First-principles data

Formula, Symmetry, Theory, Remark, Result, experiment
Fe3Ni8, C2/m, r2SCAN, -, ρ × λ (worst axis) 10.7 ×10⁻¹⁶ Ω m²; charge-current spin polarization P_j 82 %, -
cubic Cs2HfAt6, No. 225, r2SCAN+rVV10, -, enthalpy of formation -1.20 eV atom⁻¹, -
triclinic CsRb2CrF6, No. 2, r2SCAN+U, -, unsigned quadrupole coupling constant (QCC) of Rb 8.38 MHz; highest pure quadrupole resonance frequency of rubidium 4.76 MHz; electric field gradient V_zz at Cr 0.159 ×10²¹ V/m²; EFG asymmetry parameter η at the Cr site 0.68; unsigned quadrupole coupling constant (QCC) of Cr 0.575 MHz; highest pure quadrupole resonance frequency of chromium 0.309 MHz, -
monoclinic ZnSc2(SeO3)4, No. 7, r2SCAN, -, elastic modulus c44 22.8 GPa; elastic modulus c55 30.3 GPa; elastic modulus c66 22.5 GPa; elastic modulus c15 2.4 GPa; elastic modulus c25 -2.1 GPa; elastic modulus c35 -4.0 GPa, -
monoclinic Rb2Pu2HfSe6, No. 12, r2SCAN+rVV10 shifted to the HSE06 gap, -, static index of refraction (electronic only) 2.30; optical dielectric constant 5.29; index of refraction at 589 nm 2.50; static electronic birefringence 0.306; Δn at 589 nm 0.503; photon energy hν at the 1 per micron onset of direct absorption 2.41 eV, -
tetragonal Ba2In2O5, No. 123, r2SCAN, -, cell volume per atom 16.5 Å3/atom, Ba2In2O5 (Ima2): volume 16.97 Å³/atom (diffraction)
monoclinic Co2SnTa4Se12, No. 12, r2SCAN+rVV10, -, cell volume per atom 22.4 Å3/atom, -
ZrPd6Zn5, Cmmm, r2SCAN, "metallic, and in good metals electrons carry most of the heat", bulk modulus divided by modulus of rigidity 3.01; longitudinal wave speed c_L 4.78 km s⁻¹; shear-wave speed c_s 2.29 km s⁻¹; mean sound velocity v_m 2.58 km s⁻¹; characteristic Debye temperature Θ 313 K; amorphous limit of the lattice thermal conductivity 0.87 W m-1 K-1, -
BaZrO3, I4/mcm, r2SCAN, -, 5p orbital population per Ba atom (occupied states) 5.9; centroid of the occupied Ba 5p PDOS (E_VBM = 0) -10.62 eV; 4d orbital population per Zr atom (occupied states) 1.8; centroid of the occupied Zr 4d PDOS (E_VBM = 0) -2.70 eV; 2p orbital population per O atom (occupied states) 5.1; centroid of the occupied O 2p PDOS (E_VBM = 0) -1.65 eV, -
trigonal SrMg2CrH8, No. 164, r2SCAN, -, local magnetic moment on Cr 1.39 μB, -
monoclinic PdPtGe2, No. 11, r2SCAN, -, density of states at the Fermi level with spin-orbit coupling 0.26 per eV per atom, -
hexagonal V4C2SbAs, No. 187, r2SCAN, -, cell volume per atom 12.7 Å3/atom, -
AcThTe6, Amm2, r2SCAN+rVV10, -, density of states at the Fermi level with spin-orbit coupling 0.20 per eV per atom, -
orthorhombic Ba2AgO3, No. 71, r2SCAN, -, elastic modulus c44 49.4 GPa; elastic modulus c55 26.6 GPa; elastic modulus c66 31.0 GPa, -
tetragonal ZnAu2F8, No. 124, r2SCAN shifted to the HSE06 gap, -, n_⊥c (λ = 589 nm) 1.69; RI at 589 nm (along c) 1.81, -
tetragonal PdAu5Zn8, No. 82, r2SCAN, -, ratio of absorption cross-section to particle volume for a small sphere suspended in water at wavelengths of 400 to 700 nm 11 μm²/μm³; ratio of absorption cross-section to particle volume for a small sphere suspended in water at wavelengths of 700 to 1350 nm 1.4 μm²/μm³, -
BaEr2S4, Pnma, r2SCAN shifted to the HSE06 gap, -, static index of refraction (electronic only) 2.33; optical dielectric constant 5.42; index of refraction at 589 nm 2.44; static electronic birefringence 0.047; Δn at 589 nm 0.060; photon energy hν at the 1 per micron onset of direct absorption 3.46 eV, -
monoclinic TiNbAu6, No. 12, r2SCAN, -, 3d orbital population per Ti atom (occupied states) 2.9; centroid of the occupied Ti 3d PDOS (E_F = 0) -1.97 eV; 4d orbital population per Nb atom (occupied states) 4.4; centroid of the occupied Nb 4d PDOS (E_F = 0) -2.62 eV; 5d orbital population per Au atom (occupied states) 9.6; centroid of the occupied Au 5d PDOS (E_F = 0) -4.95 eV, -
orthorhombic KTl2Cl3, No. 71, r2SCAN+rVV10 shifted to the HSE06 gap, -, photon energy hν at the 1 per micron onset of direct absorption 3.94 eV; calculated absorption onset energy minus bandgap 0.09 eV; photon energy hν at the 10 per micron onset of direct absorption 4.48 eV; direct optical absorption coefficient α at λ = 589 nm 0.00 per μm; ideal solar cell efficiency for a 0.5 μm thick absorber with direct absorption only 0.1 %, -
orthorhombic Zn3Ti2O7, No. 36, r2SCAN, -, electron effective mass m_n* (density of states) 4.7 mₑ; effective DOS N_c (T = 300 K) 2.5e+20 per cm³; energy separation between the two lowest conduction bands 0.00 eV; hole mass 3.9 mₑ; hole DOS mass m_dh 5.1 mₑ; N_v at 300 K 2.9e+20 per cm³, -
CsAgTiCl6, P312, r2SCAN+rVV10, -, mean net atomic charge of Cs from Bader analysis 0.90 e; mean net atomic charge of Ag from Bader analysis 0.66 e; mean net atomic charge of Ti from Bader analysis 2.12 e; mean net atomic charge of Cl from Bader analysis -0.61 e, -
Sr2Ca6Ir, Fm-3m, r2SCAN, -, unscreened intraband plasma energy 2.62 eV; lowest-energy plasmon 4.46 eV; above-plasmon transparency window width 0.00 eV; Q_LSP (−ε′/ε″) at 633 nm 0.93; solar absorptance at zero transmittance 34 %; light transmittance τ_v of a 10 nm layer 55 %, -
Cu2MgGaS4, I-42m, HSE06, -, calculated E_g (one spin channel) 3.08 eV, -
tetragonal Ag3GeTe4, No. 121, r2SCAN+rVV10, -, Bader volume averaged over Ag sites 24.7 Å^3; Bader volume averaged over Ge sites 21.1 Å^3; Bader volume averaged over Te sites 37.2 Å^3, -
rhombohedral ordered Cs0.5K0.5InI4, No. 148, r2SCAN+rVV10, -, electron effective mass in the ab plane 0.53 mₑ; effective electron mass in the c direction 1.5 mₑ, -
monoclinic Y4NiAl, No. 11, r2SCAN, -, ratio of absorption cross-section to particle volume for a small sphere suspended in water at wavelengths of 400 to 700 nm 19 μm²/μm³; ratio of absorption cross-section to particle volume for a small sphere suspended in water at wavelengths of 700 to 1350 nm 6.0 μm²/μm³, -
tetragonal LaAg2F8, No. 97, r2SCAN, -, cell volume per atom 16.0 Å3/atom, -
rhombohedral K2HF, No. 166, r2SCAN, -, NN K–F separation 2.69 angstrom; NN K–H separation 2.78 angstrom, -
Sr3Co2O6, C2/c, r2SCAN+U shifted to the HSE06 gap, -, photon energy hν at the 1 per micron onset of direct absorption 2.92 eV; calculated absorption onset energy minus bandgap 0.16 eV; photon energy hν at the 10 per micron onset of direct absorption 3.38 eV; direct optical absorption coefficient α at λ = 589 nm 0.00 per μm; ideal solar cell efficiency for a 0.5 μm thick absorber with direct absorption only 5.9 %, -
rhombohedral Sr2Ni16Al, No. 160, r2SCAN, -, total magnetic moment per atom 0.42 Bohr magnetons per atom, -
KTlHgSe2, Pccm, r2SCAN+rVV10, -, centroid of the occupied Hg 5d PDOS (E_VBM = 0) -7.18 eV; 4p orbital population per Se atom (occupied states) 4.9; centroid of the occupied Se 4p PDOS (E_VBM = 0) -1.82 eV, -
orthorhombic SrAuGe, No. 47, r2SCAN, -, ratio of absorption cross-section to particle volume for a small sphere suspended in water at wavelengths of 400 to 700 nm 20 μm²/μm³; ratio of absorption cross-section to particle volume for a small sphere suspended in water at wavelengths of 700 to 1350 nm 10 μm²/μm³, -